At the PBEsol level, ZrCs2Cl3Br3 (R3m, no. 160) (at 3 GPa) shows an average volume per atom of 28.4 Å^3/atom.
At the PBE+D3(BJ)+SOC level, CdPb (P-6m2) shows a DOS within ~0.2 eV of EF of 0.452 states/eV per atom.
According to r²SCAN+rVV10, AlCr2VO6 (R3, no. 146) (-2% biaxial strain in the (0001) plane) (remark: not the ground state) has a net spin moment of 0.80 μ_B/atom.
At the MACE-MPA-0 (machine-learned potential) level, CoMnSc12Te4 (P-62m, no. 189) (+0.75% biaxial strain in the (0001) plane) shows a ΔE vs. the undeformed cell of 0.774 meV/atom and a mean in-plane stress σ∥ (positive = tensile) of 0.748 GPa.
According to MACE-MPA-0 (machine-learned potential), half-Heusler NiDySb (remark: without LO-TO splitting) has a highest Γ-point phonon frequency of 167 cm^-1.
At the MACE-MPA-0 (machine-learned potential) level, NaHTeO4 (P2_1/c, no. 14) shows a bulk modulus B of 20 GPa.
According to PBEsol, ordered In0.5Al0.5P (P-4m2, no. 115) (+2% biaxial strain in the (001) plane) has a calculated band gap of 1.29 eV. When In0.5Al0.5P (alloy, F-43m) is measured, the smallest direct gap is 2.69 eV (film, 5 K).
According to PBE, V2NbHfO8 (C2/m, no. 12) (spins ferromagnetic) has a lattice parameter along the a axis of 9.385 Å, a cell length b of 6.153 Å, a cell parameter along the c axis of 4.695 Å, a density of 6.141 g cm⁻³, an avg. NN distance rNN of 1.990 Å and a ∠(a, c) of the conventional cell of 90.33 °.
At the rSCAN level, Lu2MgO4 (I4/mmm, no. 139) shows a calculated band gap of 3.90 eV.
At the SevenNet-l3i5 (machine-learned potential) level, RuGeO4 (Cmmm, no. 65) (remark: without LO-TO splitting) shows a highest Γ-point phonon frequency of 699 cm^-1.
According to r²SCAN, bcc beryllium has an average volume per atom of 7.8 Å^3/atom. In the lab, Be (P63/mmc) shows a volume of 8.11 Å³/atom (diffraction).
According to PBEsol, SrLa2Cu2O6 (I4/mmm) (-2% uniaxial strain along [100]) has an average volume per atom of 13.0 Å^3/atom.
According to optB88-vdW, Ag2Mg (Cmcm, no. 63) has a calculated band gap of 0.00 eV.
At the PBEsol level, Al6CoRhRu4 (P4mm, no. 99) (+2.25% biaxial strain in the (001) plane) shows a lattice parameter along the a axis of 4.279 Å, a cell parameter along the c axis of 8.726 Å, a density of 7.567 g cm⁻³, an avg. NN distance rNN of 2.579 Å, a shortest Rh–neighbor distance in the first coordination shell of 2.597 Å and a longest Rh bond length in the first coordination shell of 2.605 Å.
According to r²SCAN, ZnSnSi2O6 (C2/c, no. 15) (+2.25% biaxial strain in the (100) plane) has a longest Si bond length in the first coordination shell of 1.651 Å and an ε⊥ (normal to the (100) plane) of -1.569 %.
According to LDA, anatase hafnium oxide has a calculated lowest direct bandgap of 4.439 eV. In the lab, HfO2 (phase not stated) shows a smallest direct gap of 5.9 eV.
At the PBEsol level, niobium phosphide (I4_1md, no. 109) shows a c44 of 111.6 GPa, a Voigt-Reuss-Hill Poisson ratio ν_VRH of 0.261, a polycrystalline longitudinal sound velocity of 7.343 km/s, a transverse acoustic velocity vT in polycrystalline form of 4.176 km/s and a Debye temperature (elastic) of 553.8 K. Experimentally, NbP (I41md) has a C44 of 109 GPa (tetragonal non-centrosymmetric, single crystal, 77 K, ultrasound pulse-echo).
At the revTPSS level, SnSi5 (Imm2, no. 44) shows a calculated band gap of 0.28 eV.
At the MACE-MPA-0 (machine-learned potential) level, B2NP (Cm, no. 8) (+1.5% biaxial strain in the (001) plane) shows a ΔE vs. the undeformed cell of 3.832 meV/atom and a mean in-plane stress σ∥ (positive = tensile) of 4.600 GPa.
At the PET-OMAD-S (machine-learned potential) level, ZrPbO2Se (P4mm, no. 99) (+1% biaxial strain in the (100) plane) shows an average volume per atom of 19.4 Å^3/atom.
At the LDA level, Hf3VO8 (Amm2) shows a formation enthalpy of -3.57 eV per atom.
According to PBEsol, LiBGeO4 (I-4) (+2.4% biaxial strain in the (001) plane) (remark: doubtful) has a harmonic mean of the directional hole effective masses of 4.178 mₑ.
At the TPSS level, CrNbSi (P-62m, no. 189) (+1.6% uniaxial strain along [11-20]) shows an average volume per atom of 13.9 Å^3/atom.
According to GW (G0W0@PBE), indium phosphide (+1% biaxial strain in the (001) plane) has a calculated band gap of 0.77 eV. In experiments on unstrained InP (sphalerite, F-43m), the band gap is 1.35 eV (at Γ).